First-principles data

AlSc₂GaB₂N₆ (Cm); PBE; calculated density: 3.921 g/cc; average nearest-neighbor distance: 1.758 Å; lattice parameter a: 11.16 Å; b: 3.122 Å; c-axis length: 7.215 Å; β (conventional cell): 99.93 degrees
antimony(III) telluride (Sb₂Te₃) (R3̄m), 2D slab, 1L nanosheet; HSE06; EA: 4.0 eV
MgCd2ZnTe4 (I-4), Bi substituting for Te, 6.25% Bi; PBEsol; lattice parameter a: 6.366 Å; c-axis length: 12.84 Å; mean distance between the dopant and its 4 nearest neighbours: 2.812 Å; change in average atomic volume: 0.630 %
manganese(II) sulfide (MnS) (Fm3̄m), (001) surface, t_film = 12.4 Å; LDA (remark: not the ground state); magnetic moment: 1.9 μB per atom
HfTiGe2 (Amm2), (010) surface, 7.5 Å film; LDA; workfunction: 4.1 eV
tungsten diselenide (WSe₂), Mo_{W} in a sheet, 1 in every 12 substituted; PBEsol; ionization potential: 5.2 eV
TiZr₂Pb₃O₉ (P3m1); PBEsol; lattice parameter a: 5.759 Å; c-axis length: 7.165 Å; calculated density: 8.036 g/cc; average nearest-neighbor distance: 2.074 Å; average distance d_avg from Zr to the 6 nearest atoms: 2.097 Å
CdTeMoO₆ (P4̄2₁m), 2D slab, 1L nanosheet; PBE; ionization potential: 8.0 eV
WNb (Cmmm), (100) surface, t_film = 11.2 Å; PBE (remark: doubtful: it includes the strain energy of another functional's geometry); surface energy σ: 3.3 J/m^2
ZnCd₃Se₄ (Pc); revTPSS (remark: doubtful: it includes the strain energy of another functional's geometry); formation energy per atom: -0.6 eV/atom
ScRbO₂ (P6₃/mmc), (112̄0) surface, t_film = 4.9 Å; r2SCAN; calculated band-gap energy: 2.3 eV
Cd₂SSe (P3m1), (112̄0) surface, t_film = 8.6 Å; HSE06@PBE; ionization potential: 6.6 eV
Al₂PAs (R3m), (112̄0) surface, t_film = 7.9 Å; PBE; EA: 4.3 eV
rock-salt calcium telluride, neutral V_{Te}, 32-atom simulation cell; HSE06@PBE; calculated largest energy gap near the Fermi level: 1.725 eV; calculated occupied-unoccupied gap: 0.791 eV; vs experiment: undoped CaTe (Fm-3m): optical gap 4.1 eV
neodymium hexaboride (NdB₆) (Pm3̄m); r2SCAN; magnetic moment: 0.5 μB per atom
SrCu2S2 (I4/mmm), As substituting for S, 1 in 10; PBEsol+D3(BJ) (remark: doubtful: it includes the strain energy of another functional's geometry); substitution energy: 2.0 eV